First-principles data

| compound | symmetry | system | method | remark | result | expt. |
|---|---|---|---|---|---|---|
| Li2ZnOSe | P4/mmm | - | DFT-r2SCAN | - | calculated widest gap in the density of states around EF 0.863 eV; calculated energy gap between occupied and unoccupied states 0.863 eV | - |
| ordered Ga0.4Al0.6As0.8Sb0.2 (11-20) | R3m | 4.1 Å film | DFT-PBE | - | mean nearest-neighbor separation 2.447 Å; z_max − z_min of the slab's atomic positions 3.037 Å; shortest interatomic distance d_min 2.413 Å | - |
| C15 LaRu2 | - | platinum replacing ruthenium (PtRu), 1 in 16 | SevenNet-l3i5 (machine-learned potential) | - | ΔE_sub -1.6 eV | - |
| Li2IrOsO6 | R-3 | neutral Ir vacancy, 40-atom cell, from the pure elements | PET-MAD-S 1.6 (machine-learned potential) | - | energy of formation 1.7 eV | - |
| Ag2 Cd1 I1 N1 | P4/mmm | - | DFT-PBE | - | V/N 20 A^3/atom | - |
| F6 Rb1 Sb1 (11-20) | R-3 | 7.7 Å film | HSEsol | - | ionization energy 11.5 eV | - |
| ordered GaTe0.25Se0.75 | Cm | - | PBE+D3(BJ) | - | formation energy from the elements -0.5 eV per atom | - |
| WMoSi2C4 | P3m1 | Al substituting for Si (site 1 of 2), 1 in 8 | PET-OMAD-S (machine-learned potential) | - | ΔE_sub 0.7 eV | - |
| orthorhombic MnP (001) | - | 8.8 Å film | DFT-PBE | - | mean nearest-neighbor separation 2.281 Å; z_max − z_min of the slab's atomic positions 8.039 Å; shortest interatomic distance d_min 2.247 Å | - |
| Ni1 Ru2 Si6 (100) | Immm | 7.7 Å film | DFT-PBEsol | - | workfunction 4.9 eV | - |
| 2H-WTe2 | - | 2D sheet, 4 layers | DFT (LDA) | - | calculated VBM–CBM gap 0.9 eV | WTe2 (1T' monolayer, Pmn21): band gap = 0.06 eV (monolayer, film, ARPES) |
| ordered Mg0.875Zn0.125S | Cmmm | silver replacing magnesium (AgMg) (site 1 of 4), 1 in 21 | DFT-r2SCAN | - | net spin magnetization integrated over the cell 1 μB; maximum local spin moment 0.252 μB | - |
| ordered Ta0.8Nb0.2C (100) | C2/m | 18.3 Å film | DFT-PBE | - | mean nearest-neighbor separation 2.162 Å; z_max − z_min of the slab's atomic positions 17.05 Å; shortest interatomic distance d_min 2.024 Å | - |
| TaVO5 | P21/m | - | DFT-PBEsol | - | formation energy from the elements -2.6 eV per atom | - |
| ScAl3O6 | Cm | neutral O vacancy (next to 3 Al), 30-atom cell, from the pure elements | DFT (LDA) | doubtful: it includes the strain energy of another functional's geometry | energy of formation 7.1 eV | - |
| ordered Sc0.5In0.5N | P3m1 | - | DFT-PBEsol | - | unit-cell edge length a 3.532 Å; c-axis lattice parameter 5.455 Å | - |